## cubic ordered Al0.75In0.25P (P-43m, cubic)
PBEsol results
volume: 21.5 Å³ per atom

## MoP (P-6m2), at 4 GPa
SevenNet-0 (machine-learned potential) results
volume: 14.3 Å³ per atom
expt.: MoP (P-6m2) at ambient pressure: volume = 14.35 Å³/atom (diffraction)

## B2PSb (P-4m2), at 4 GPa
PET-OMat-S (machine-learned potential) results
volume: 14.3 Å³ per atom

## Pd3Lu (Pm-3m)
LDA results
volume: 15.7 Å³ per atom
expt.: volume = 16.35 Å³/atom (diffraction)

## rhombohedral ordered Sc0.5Ga0.5N (R-3m, rhombohedral), under biaxial strain of +1% in the (0001) plane
RPBE results
volume: 11.1 Å³ per atom

## AlBNAs (R3m), -2% uniaxial strain along [0001]
PBEsol results
volume: 12.2 Å³ per atom

## beta-AlNi
PBE results
volume: 12.1 Å³ per atom
expt.: volume = 11.96 Å³/atom (diffraction)

## orthorhombic ordered Nb0.5Ta0.5Mo (Cmmm, orthorhombic)
AM05 results
volume: 16.3 Å³ per atom

## rhombohedral C2HfVW (R3m, rhombohedral)
PBEsol results
volume: 11.8 Å³ per atom

## tetragonal LaNi2Si2 (I4/mmm, tetragonal)
MACE-MPA-0 (machine-learned potential) results
volume: 16.5 Å³ per atom

## tetragonal ordered AlP0.5Sb0.5 (P-4m2, tetragonal), -1% uniaxial strain parallel to [100]
PBEsol results
volume: 24.3 Å³ per atom

## 6H-CSi, starting from P63mc structure 2
MEAM (force field) results
volume: 10.4 Å³ per atom
expt.: volume = 10.36 Å³/atom (6-layer polytype, diffraction)

## khatyrkite (Al2Cu)
EAM (force field) results
volume: 14.7 Å³ per atom
expt.: volume = 14.96 Å³/atom (diffraction)

## Al3PN2 (P3m1)
TPSS results
volume: 13.3 Å³ per atom

## rhombohedral Si5Sn (R32, rhombohedral)
PET-MAD-S 1.6 (machine-learned potential) results
volume: 17.6 Å³ per atom

## tetragonal AlGeLa (I41md, tetragonal), at a pressure of 1.5 GPa
PET-OMat-S (machine-learned potential) results
volume: 23.2 Å³ per atom
expt.: AlGeLa (I41md) at ambient pressure: volume = 23.23 Å³/atom (diffraction)